## Ni, (001)-cut slab, about 9 Å thick, with Ru for the outermost Ni
GGA-PBE results
total magnetic moment per atom: 0.22 μB per atom

## ordered AgCl0.5Br0.5(11-20) surface (space group R-3m, rhombohedral), 8.1 Å film
revPBE results
calculated bandgap: 1.24 eV

## WSSe (space group P3m1, trigonal), P substitutional on Se (P_Se) (site 2 of 4), 1 in 12
MACE-MPA-0+D3(BJ) (machine-learned potential) results
ΔE_sub: 0.97 eV

## rutile TiO2 (space group P42/mnm), (100) surface, 9.2 Å film
r2SCAN+rVV10 results
ionization energy: 8.04 eV
lab value: TiO2 (P42/mnm): ionisation energy = 7.36 eV (single crystal, (001) face, photoelectron spectroscopy)

## AlGaScN3(010) surface (space group Imm2, orthorhombic), 4.4 Å film
HSE results
calculated bandgap: 2.92 eV

## Mo2NiB2 (space group Immm), (010) surface, 9.0 Å film
GGA-PBEsol results
remark: doubtful: it includes the strain energy of another functional's geometry
specific surface energy: 3.54 J m-2

## AlGa2In2P5(11-20) surface (space group R3m, rhombohedral), 6.0 Å film
r²SCAN results
electron affinity χ: 4.76 eV

## HfZrTa4Nb6N12 (space group Cm)
SevenNet-l3i5 (machine-learned potential) results
E_form: -1.20 eV per atom

## GeSi2(11-20) surface (space group P3m1, trigonal), 7.9 Å film, hydrogen-capped
GGA-PBEsol results
remark: doubtful: it includes the strain energy of another functional's geometry
surface energy referenced to the bulk and molecular H2: 0.134 J m-2

## Li3PSe3S (space group Cm)
GGA-PBE results
avg. NN distance (S): 2.073 Å
avg. NN distance (Se): 2.239 Å

## tr3-CaSi2, Ga substitutional on Si (Ga_Si), under -1.2% of biaxial strain in the (0001) plane, 1 in 32
GGA-PBEsol results
ΔE_sub: 0.31 eV

## Al6CuRh (space group P4/mmm, tetragonal), Fe substitutional on Al (Fe_Al) (next to 9 Al and 4 Rh), 1 in 24
r²SCAN results
remark: doubtful
near-Fermi-level density of states (DOS, window half-width ≈ 0.4 eV): 0.402 states/eV per atom

## TaW (space group Cmme), (110) surface, 5.2 Å film
r²SCAN results
work function Φ: 4.10 eV

## ZrSe2 (space group P-3m1, trigonal), Cl substitutional on Se (Cl_Se), under +0.75% of biaxial strain in the (0001) plane, 1 in 18
SevenNet-0+D3(BJ) (machine-learned potential) results
ΔE_sub: -0.89 eV

## MgZrRuGa (space group F-43m), (110) surface, 9.1 Å film
GGA-PBEsol results
specific surface energy: 1.42 J m-2

## SnPbSTe (space group R3m, rhombohedral)
PET-MAD-S 1.6 (machine-learned potential) results
cell volume per atom: 29.8 Å3/atom

## AlGa3N2P2(010) surface (space group Cm, monoclinic), 3.5 Å film
r²SCAN results
electron affinity χ: 3.15 eV

## SnGe5C6 (space group P31m, trigonal)
PET-OMAD-S+D3(BJ) (machine-learned potential) results
Voigt–Reuss–Hill shear modulus: 131.8 GPa
E_Hill: 315.9 GPa
Γ-point frequency of the computational cell's topmost phonon branch: 758.9 cm⁻¹
mixing enthalpy with respect to P63mc SnC and P63mc GeC: 19.36 meV atom⁻¹
Hill-averaged Poisson ratio: 0.199
calculated Vickers hardness (empirical relation): 19.90 GPa

## Hf2TiN3 (space group R32)
GGA-PBEsol results
near-Fermi-level density of states (DOS, window half-width ≈ 0.4 eV): 0.671 states/eV per atom
mixing enthalpy with respect to P-6m2 TiN and P-6m2 HfN: 9.224 meV atom⁻¹

## Bi2PdPtY2 (space group R3m, rhombohedral)
GGA-PBEsol results
E_form: -1.03 eV per atom

## Na3AsS4 (space group P-421c, tetragonal)
GGA-PBEsol results
static k value: 10.8

## ScSbSe2Te (space group R3m, rhombohedral), ultrathin sheet, 2 layers
PBE+D3(BJ) results
cleavage energy: 0.73 J m-2

## Mg4PbP2As2 (space group P4/mmm), neutral Mg-on-Pb antisite, 36-atom cell, from the pure elements
revPBE+D3(BJ) results
remark: doubtful: it includes the strain energy of another functional's geometry
formation enthalpy: -0.30 eV

## Mo2W5 (space group C2/m, monoclinic)
GGA-PBEsol results
E_form: 0.00 eV per atom

## Sc3Y2N5 (space group R-3m, rhombohedral), neutral Y vacancy (V_Y), 30-atom cell
GGA-PBEsol results
remark: doubtful: the moment doesn't fit the electron count, so bands are partly filled on this k-mesh
net μ_spin per cell: 1.609 Bohr magnetons
maximum spin magnetic moment on a single atom: 0.190 Bohr magnetons

## In2Ga3AsSb4 (space group Cm)
r²SCAN results
E_form: -0.26 eV per atom

## ordered Hf0.5Zr0.5, (11-20)-cut slab, about 8 Å thick, with Ga for the outermost Hf
GGA-PBEsol results
calculated bandgap: 0.00 eV

## MoTaSe4 (space group P-6m2, hexagonal), neutral Mo vacancy (V_Mo), 24-atom cell, from the pure elements
GGA-PBE results
remark: doubtful: it includes the strain energy of another functional's geometry
formation enthalpy: 4.76 eV

## Cd2Zn2Te3Se (space group Fmm2)
PBE+D3 results
remark: doubtful: it includes the strain energy of another functional's geometry
E_form: -0.45 eV per atom

## CoIrSi2 (space group P21, monoclinic)
GGA-PBEsol results
unit-cell edge length a: 4.562 Å
lattice constant b: 4.594 Å
unit-cell parameter c: 4.579 Å

## Zn3Pb2BaO6 (space group C2, monoclinic)
GGA-PBEsol results
remark: doubtful
effective mass of electrons: 0.81 m_0

## Ta2NbC3 (space group P-3m1)
GGA-PBE results
elastic stiffness coefficient c33: 543.3 GPa
elastic stiffness coefficient c44: 246.8 GPa
Hill-averaged Poisson ratio: 0.228
speed of sound (longitudinal, polycrystalline): 7.020 km/s
polycrystalline transverse sound velocity: 4.167 km/s
Debye temperature (elastic): 613.4 K